When a (100)-oriented LaNi2P2 surface [I4/mmm, No. 139] (slab thickness = 8.0 Å) is calculated with PBEsol (remark: doubtful: it includes the strain energy of another functional's geometry), the E_surf is 1.4 J/m². We ran LDA on a (110)-oriented ditantalum nitride surface [I4_1/amd, No. 141] (slab thickness = 7.7 Å) (remark: doubtful: it includes the strain energy of another functional's geometry) and found that its E_surf is 3.6 J/m². We ran PW91 on a slab model of the (100) surface of PdSn (thickness: approx. 9 Å) and found that its computed bandgap is 0.0 eV. When a (11-20)-oriented sodium bismuth sulfide surface [R-3m, No. 166] (slab thickness = 8.1 Å) is calculated with revTPSS, the computed smallest direct gap is 2.170 eV. In the lab, NaBiS2 (alloy, Fm-3m) shows a band gap of 1.4 eV (nanostructure, optical absorption).